GaAl2 intermetallic [P-3m1, no. 164], -1.5% strain applied along the [0001] axis | DFT (PBE) | density of states within about 0.2 eV of the Fermi level 0.395 states/eV per atom | mean Fermi velocity 14.14 10⁵ m/s
β-GaSe [P63/mmc, no. 194] | LDA (VWN) | calculated band gap 0.60 eV; vs lab value: band gap 2.0 eV
Zn2Cd2Se3Te [Pm, no. 6] | DFT (PBEsol) | lattice constant a 6.919 Å | lattice constant b 4.206 Å | lattice constant c 7.272 Å | density 5.650 g/cm³ | mean distance to the nearest neighbour 2.509 Å | β of the conventional cell 90.01 °
SnSSe [P3m1, no. 156], P3m1 ordered phase, 20% dissimilar pairs | PET-OMat-S+D3(BJ) (machine-learned potential) | volume 24.1 Å³/atom
Al4PAs3 [P-43m, no. 215], +2% strain applied along the [001] axis | DFT (PBEsol) | lowest optical phonon at the zone centre (negative if imaginary) 95.12 cm⁻¹
BaCaTi2O6 (barium calcium titanium oxide) [P4/mmm, no. 123], +1.6% strain applied along the [110] axis | DFT (PBE) (remark: doubtful) | hole mass (harmonic mean over directions) 1.315 m_e
B2 ScAg [Pm-3m] | r2SCAN meta-GGA | volume 20.0 Å³/atom; vs lab value: volume 19.86 Å³/atom (diffraction)
Si2N2O [Cmc21, no. 36], applied [001]–[100] shear of +4.5% | DFT-LDA | calculated band gap 4.73 eV
TaNb4P5 [P-6m2], -2% biaxial strain in the (0001) plane | PET-MAD-S 1.6 (machine-learned potential) | volume 15.5 Å³/atom
cubic MgRbF3 | DFT-LDA | shear modulus (Hill average) 55.30 GPa | Young's modulus (Hill average) 137.5 GPa | elastic constant C11 162.6 GPa | elastic constant C12 52.40 GPa | elastic constant C44 55.44 GPa
PtS2, sheet | DFT (PBE) (remark: without LO-TO splitting) | highest zone-center phonon frequency 325 cm-1
TiGeO4 [Cmmm, no. 65], at 7.5 GPa | DFT (PBEsol) (remark: doubtful) | mean electronic relative permittivity 5.880
Tl3SbTe3 [R3m, no. 160] | rSCAN | hole mass (harmonic mean over directions) 0.674 m_e
θ-CuAl2 | DFT-LDA | density of states within about 0.2 eV of the Fermi level 0.340 states/eV per atom
kesterite SnZnCu2Se4 [I-4, no. 82], -0.75% biaxial strain parallel to (001) | r2SCAN meta-GGA | volume 23.0 Å³/atom; vs lab value: unstrained SnZnCu2Se4 (I-42m): volume 22.93 Å³/atom (diffraction)
V2Nb4C3 [P-3m1] | r2SCAN meta-GGA (remark: doubtful) | density of states within about 0.2 eV of the Fermi level 0.425 states/eV per atom
ZnSiN2 [R3m, no. 160], -3% biaxial strain parallel to (0001) | DFT (PBE) | lattice constant a 2.993 Å | lattice constant c 15.92 Å | density 4.900 g/cm³ | mean distance to the nearest neighbour 1.771 Å | shortest distance from Zn to its first shell of neighbours 1.936 Å | longest distance from Zn to its first shell of neighbours 2.117 Å
BeHg2SeTe2 [I-4m2, no. 119] | DFT (PBE) | formation energy -0.19 eV/atom
Hf7CN6 [R-3m, no. 166], +2% (0001) biaxial strain, out-of-plane dimension fixed | PET-OMat-S (machine-learned potential) | energy relative to the unstrained cell 16.20 meV/atom | mean in-plane stress, positive in tension 10.58 GPa
zinc-blende BP [F-43m] | HSE06@PBE | calculated band gap 1.99 eV; vs lab value: band gap 2.0 eV (zinc blende)
V2NbN3 (vanadium niobium nitride) [P-3m1, no. 164] | DFT (PBEsol) | density of states within about 0.2 eV of the Fermi level 0.716 states/eV per atom
SnGeO4 [I41/a, no. 88] | HSE06@PBE | calculated band gap 2.58 eV
Ge2SSe [Pmn21] | rVV10 | volume 23.7 Å³/atom
CoNi3Si4 [Pm] | DFT (PBE) | shortest distance from Co to its first shell of neighbours 2.264 Å | longest distance from Co to its first shell of neighbours 2.358 Å
CuCo4AlSe8 (copper cobalt aluminum selenide) [F-43m, no. 216] | GLLB-SC | calculated band gap 0.43 eV
spinel Ga2CdO4, -1% biaxial strain parallel to (001) | GFN1-xTB (tight binding) | volume 12.2 Å³/atom
CdS [P63mc] | DFT (PBEsol) | lowest optical phonon at the zone centre (negative if imaginary) 20.36 cm⁻¹
La3YO6 (lanthanum yttrium oxide) [Cm, no. 8], -2% biaxial strain parallel to (001) | DFT (PBEsol) (remark: doubtful) | hole mass (harmonic mean over directions) 1.892 m_e
Fe2CoPt intermetallic [P2/m, no. 10] | DFT (PBE) | volume 12.8 Å³/atom
LiPt6Cd [P4/mmm] | PET-OMAD-S (machine-learned potential) | formation energy -0.28 eV/atom
MgCo2O3 (magnesium cobalt oxide) [P3m1, no. 156] | DFT (PBE) (remark: not the ground state) | shear modulus (Hill average) 26.88 GPa | Young's modulus (Hill average) 75.07 GPa | elastic constant C13 87.98 GPa | elastic constant C33 201.4 GPa | elastic constant C44 26.17 GPa | largest spin moment on one atom 2.363 μB
WMoS2Se2 [P-6m2], -3% biaxial strain in the (0001) plane | PBE+D3(BJ) | strain normal to the (0001) plane 1.114 %